First-principles data

Compound & Symmetry & Case & Theory & Result & experimental value \\
\hline
GeSi2C2Sn & Imm2 & -0.75% biaxial strain in the (010) plane & TPSS & electronic DOS in a window of about ±0.2 eV centered on the Fermi energy 0.244 states/eV per atom & - \\
orthorhombic AsNa & P2₁2₁2₁ & P = 2 GPa & GGA-PBEsol & hole conductivity effective mass (directional harmonic mean) 0.581 m_0 & - \\
orthorhombic CGeMn₂Y & Cmcm & FM ordering & r²SCAN & electronic DOS in a window of about ±0.4 eV centered on the Fermi energy 0.431 states/eV per atom; spin polarization P close to the Fermi level -15.73 %; maximum spin magnetic moment on a single atom 2.046 Bohr magnetons & - \\
cubic O₄SiTi & F-43m & - & GGA-PBE & compression modulus 111 GPa & - \\
Sc3InN4 & C2/m & -0.8% biaxial strain in the (100) plane & GGA-PBE & calculated minimum direct band gap 1.411 eV & - \\
tetragonal Si₁₀VW₄ & I4/mmm & - & PET-OMat-S (machine-learned potential) & volume 13.5 Å^3/atom & - \\
trigonal AlIn₂P₃ & P-3m1 & - & GGA-PBEsol & electronic DOS in a window of about ±0.2 eV centered on the Fermi energy 0.474 states/eV per atom & - \\
orthorhombic CSiTi₂ & Pmmn & P = 3 GPa & GGA-PBEsol & volume 12.7 Å^3/atom & - \\
trigonal Al₁₀NbTa & P312 & - & PET-OMat-S (machine-learned potential) & elastic stiffness constant C44 92.38 GPa & - \\
orthorhombic AuCl₃CsLi & Ama2 & - & PET-MAD-S 1.6 (machine-learned potential) & volume 28.8 Å^3/atom & - \\
NaSn3 & Pm-3m & +2.4% uniaxial strain along [001], other dimensions held & GGA-PBE & electronic DOS in a window of about ±0.2 eV centered on the Fermi energy 0.440 states/eV per atom & - \\
orthorhombic In₂PdZn & Pmm2 & - & GGA-PBEsol & electronic DOS in a window of about ±0.2 eV centered on the Fermi energy 0.304 states/eV per atom; average Fermi velocity 8.672 10⁵ m/s & - \\
tetragonal Ni₂SnTm₂ & P4/mbm & - & GGA-PBE & formation enthalpy -0.62 eV atom⁻¹ & - \\
orthorhombic O₃SrTi & Amm2 & (010) biaxial strain, ε = -1% & HSEsol & calculated minimum direct band gap 3.948 eV & unstrained O3SrTi (perovskite, Pm-3m): smallest direct gap = 3.75 eV (ellipsometry) \\
tetragonal CdRbSb & P4/nmm & - & PET-OMAD-S (machine-learned potential) & minimum optical phonon frequency ω_min at the Γ point (imaginary modes negative) 37.85 cm⁻¹ & - \\
MoSeTe & - & free-standing 2D crystal, under an in-plane biaxial strain of +0.5% & Stillinger-Weber (force field) & minimum optical phonon frequency ω_min at the Γ point (imaginary modes negative) 136.4 cm⁻¹ & - \\
B6Sb & R-3m & - & r²SCAN & crystal density 4.276 g/cm^3; mean NN distance 1.815 angstrom; a 6.451 angstrom; unit-cell edge length c 12.06 angstrom; ⟨d_NN⟩ (Sb site, 3-fold coordination) 2.169 angstrom & - \\
Ba2SnO4 & I4/mmm & - & rigid-ion Morse (force field) & compression modulus 101 GPa & - \\
rock salt AlSb & Fm-3m & P = 0.5 GPa & GGA-PBE & crystal density 5.220 g/cm^3; mean NN distance 2.871 angstrom; d_min(Al–any atom) 2.871 angstrom & AlSb (F-43m) at ambient pressure: density = 4.26 g/cm³ (300 K) \\
rhombohedral CdMg₂Se₈Zn₅ & R3m & -3% biaxial strain in (0001), no Poisson relaxation & GGA-PBEsol & calculated minimum direct band gap 1.145 eV & - \\
rhombohedral HfO₃Zn & R3c & - & SevenNet-l3i5 (machine-learned potential) & minimum optical phonon frequency ω_min at the Γ point (imaginary modes negative) 43.92 cm⁻¹ & - \\
rhombohedral PdSb₂Sn & R3m & sheared by +2.25% between the [11-20] and [1-100] axes & GGA-PBEsol & mean NN distance 2.648 angstrom; smallest first-neighbour distance of palladium 2.584 angstrom; first-shell Pd bond distance (max.) 2.614 angstrom & - \\
In3Ga3N4As2 & P3m1 & - & GGA-PBE & volume 17.7 Å^3/atom & - \\
monoclinic Ga₃N₆Sc₂Y & C2 & - & GGA-PBEsol & volume 10.9 Å^3/atom & - \\